Computed values

Within AMSET in r2SCAN, c-zirconium(IV) nitride (I-43d) (temperature: 300, carriers: electrons, doping: 19) is found to have an n-type carrier mobility at 300 K computed with AMSET of 364 cm²/Vs, an AMSET thermopower at n = 10¹⁹ cm⁻³ and T = 300 K of -193 uV/K and a maximum n-type power factor at 300 K (AMSET) of 19.8 μW/(cm K²).
InGeSiP (Pmn2_1) was studied in r2SCAN+rVV10, where its lowest optical phonon frequency at Γ equals 54 cm⁻¹, its top of the phonon spectrum at Γ with the LO–TO correction applied equals 476 cm⁻¹ and its 1/ε_∞ − 1/ε_0 equals 0.0098.
BeGeN2 (Pna2_1) was studied in r2SCAN meta-GGA, where its κ_ph,a (300 K, r2SCAN BTE) equals 65.23 W/m-K, its BTE-calculated b-direction phonon thermal conductivity κ_ph at 300 K in r2SCAN equals 68.83 W/m-K, its κ_L along c at 300 K (r2SCAN-BTE) equals 67.67 W/m-K, its Λ_50 at 300 K (phonon BTE, r2SCAN) equals 293.8 nm, its isotopically pure average lattice thermal conductivity at 300 K (r2SCAN, BTE) equals 78.83 W/m-K and its Γ_4ph/Γ_total of heat-carrying phonons at 300 K (r2SCAN, BTE) equals 1.0 %.
praseodymium bromide (PrBr3) (P6_3/m) (temperature: 300) was studied in Boltzmann equation in PET-OMat, on a structure that the potential relaxed and DFT didn't, where its relative weight of the Wigner coherence term in κ_lat at 300 K (BTE with an ML interatomic potential) equals 16.11 %, its proportion of heat-carrying phonon scattering due to 4-phonon interactions at 300 K (Peierls-Boltzmann equation, machine-learning force field) equals 7.2 %, its Λ_50 at 300 K (phonon BTE, MLIP) equals 6.4 nm, its lattice thermal conductivity κ_a at 300 K (Boltzmann transport, ML potential) equals 0.75 W/m-K, its MLIP-BTE κ_l ∥ b at 300 K equals 0.75 W/m-K and its lattice thermal conductivity κ_L in the c direction at 300 K from the phonon BTE with a machine learning interatomic potential equals 1.74 W/m-K.
TlSn2Br5 (I4/mcm) was studied in r2SCAN+rVV10 (remark: or more), where its maximum directional electron effective mass equals 50 m0.
Within r2SCAN meta-GGA, BaIrAl4Si2 (P4/mmm) is found to have a bulk elastic modulus of 95 GPa.
NiTe2O5 (P-1) was studied in r2SCAN+U, where its theoretical bandgap energy equals 2.91 eV.
Ca3CdO4 (I4/mmm) was studied in r2SCAN, of the electrons alone, at long wavelengths, where its n_max − n_min equals 0.017 and its refractive index n equals 1.997.
Within r2SCAN meta-GGA, BeAlBS4 (I-4) is found to have a ρ_calc of 2.45 g/cm3, a ΔE vs. competing phases of 30 meV atom⁻¹ and a cohesive energy of 4.56 eV/atom.
Experimentally, Sr2PbO4 (Pbam) has a formation enthalpy of -1565 kJ/mol (powder, 298.15 K, isoperibol solution calorimetry in 6M HCl). Within r2SCAN meta-GGA, strontium orthoplumbate (Sr2PbO4) (Pbam) is found to have a heat of formation of -2.27 eV/atom.
BeTi(BO3)2 (R-3) was studied in r2SCAN meta-GGA, where its theoretical smallest direct gap equals 3.05 eV.
Within r2SCAN meta-GGA, BaCaYInTe4 (P2/m) is found to have a ρ_calc of 5.11 g/cm3, a ΔE vs. competing phases of 46 meV atom⁻¹ and a cohesive energy of 4.04 eV/atom.
Within r2SCAN+rVV10, CsLiGaF5 (C2/c) is found to have an average volume per atom of 14.7 Å^3/atom.
CoAl3O6 (R3) (temperature: 300, grain: 20) was studied in r2SCAN meta-GGA, where its phonon thermal conductivity κ_ph in the direction where it is highest, from the Boltzmann equation with r2SCAN at 300 K equals 37.86 W/m-K, its isotopically pure average lattice thermal conductivity at 300 K (r2SCAN, BTE) equals 35.85 W/m-K, its Γ_4ph/Γ_total of heat-carrying phonons at 300 K (r2SCAN, BTE) equals 2.0 %, its Λ_50 at 300 K (phonon BTE, r2SCAN) equals 74.1 nm, its κ_ph,a (300 K, r2SCAN BTE) equals 34.79 W/m-K and its BTE-calculated b-direction phonon thermal conductivity κ_ph at 300 K in r2SCAN equals 34.79 W/m-K.
Within r2SCAN+rVV10, Reuss's bound at 300 K, K3Na3Bi2 (P-3m1) is found to have a Reuss-averaged bulk modulus B_R at 300 K (r2SCAN+vdW) of 13.8 GPa.
The (130) surface of Bi12SiO20 (I-4) was studied in r2SCAN meta-GGA, where its specific surface energy equals 0.39 J m⁻².